DFT results

Q: What does G0W0 with the Bethe-Salpeter equation (from r2SCAN) give for K2(ClO2)(ClO4) [P21/m, monoclinic]?
A: The theoretical optical gap by G0W0 and the Bethe-Salpeter equation is 3.82 eV, the energy of the lowest direct exciton by G0W0 and the Bethe-Salpeter equation is 3.83 eV and the theoretical binding energy of the exciton that the optical gap counts is 3.51 eV.

Q: What does r2SCAN give for Y5Ni4 [Immm, orthorhombic]?
A: The magnetic moment is 0.05 μB per atom.

Task: estimate the r2SCAN result for LaAuS2 [P21/c].
Answer: density 6.10 g/cm³ and cohesive energy 4.90 eV/atom

Q: What does r2SCAN+U+rVV10 give for BeMn2Si2O7 [P21]?
A: The volume is 10.6 Å³ per atom.

Q: What does r2SCAN give for Ge [I4/mmm, tetragonal]?
A: The density is 5.87 g/cm³, the energy above competing phases is 300 meV/atom, the cohesive energy is 3.58 eV/atom and the states at Fermi level is 0.36 per eV per atom.
In experiments on Ge (Fd-3m), the cohesive energy is 3.903 eV per atom (enthalpy of atomisation). In experiments on Ge (cubic, Fd-3m), the density is 5.33 g/cm³ (298 K).

Q: What does r2SCAN give for Fe3Ti2O8 [C2/m, monoclinic]?
A: The formation energy is -2.32 eV per atom.

Q: What does PBE give for CsLu2F7 [Cmmm, orthorhombic]?
A: The formation energy is -3.82 eV per atom.

Q: What does r2SCAN+U fit to orders, Monte Carlo give for NiO [Fm-3m] (transition: Néel)?
A: The Néel temperature by the fit to orders is 328 K.
In experiments on it, the Néel temperature is 525 K (NaCl type).

Task: estimate the r2SCAN+U result for CdZn2V6O12 [C2/c, monoclinic].
Answer: largest atomic moment 1.51 μB, magnetisation 0.00 T and lead of parallel spins over the best other order -19 meV per magnetic atom

Task: estimate the r2SCAN+rVV10 result for Li2CrTcO4 [Cm, monoclinic].
Answer: density 5.34 g/cm³, energy above competing phases 92 meV/atom and cohesive energy 5.20 eV/atom

Q: What does r2SCAN give for MnSe [P6422, hexagonal]?
A: The volume is 22.4 Å³ per atom.
Measurements on MnSe (P63mc) find a volume of 24.70 Å³/atom (diffraction).

Task: estimate the r2SCAN result for YHf4TaGa4 [Pm, monoclinic].
Answer: largest atomic moment 0.22 μB, magnetisation 0.08 T, size of the spin polarisation at Fermi level 12 % and lead of parallel spins over the best other order 5 meV per magnetic atom

Q: What does r2SCAN give for Hf2Ir2PbBi [P-4m2, tetragonal]?
A: The bulk modulus is 148 GPa.

Q: What does r2SCAN+U+rVV10 give for MnVF8 [P21, monoclinic]?
A: The formation energy is -2.73 eV per atom.

Task: estimate the r2SCAN result for Sc3MgAu2In3 [P-62m] (no spin).
Answer: formation energy -0.58 eV per atom

Task: estimate the r2SCAN+rVV10 result for TlSbTe2 [R-3m, rhombohedral].
Answer: formation energy -0.25 eV per atom

Task: estimate the r2SCAN+U result for CoO2 [I-42d].
Answer: density 2.63 g/cm³

Q: What does r2SCAN give for orthorhombic ZnSiN2?
A: The density is 4.91 g/cm³, the energy above competing phases is -206 meV/atom and the cohesive energy is 4.90 eV/atom.

Q: What does GW (G0W0 from r2SCAN) give for Cs2AgAlC6 [Amm2]?
A: The theoretical band gap is 4.92 eV.

Task: estimate the r2SCAN result for BeB2CN4 [I-4, tetragonal].
Answer: density 3.43 g/cm³, energy above competing phases 140 meV/atom and cohesive energy 6.22 eV/atom

Q: What does r2SCAN give for YMn2Ge2 [I4/mmm]?
A: The volume is 18.1 Å³ per atom.

Q: What does r2SCAN give for infinite-layer LaNiO2?
A: The formation energy is -2.45 eV per atom.

Q: What does r2SCAN+rVV10 give for LiMoN2 [R3m] (remark: the magnetic order is undecided)?
A: The largest atomic moment is 0.11 μB, the magnetisation is 0.09 T, the size of the spin polarisation at Fermi level is 30 % and the lead of parallel spins over the best other order is 1 meV per magnetic atom.

Task: estimate the PBE result for SrBeO2 [I-42d, tetragonal].
Answer: formation energy -2.55 eV per atom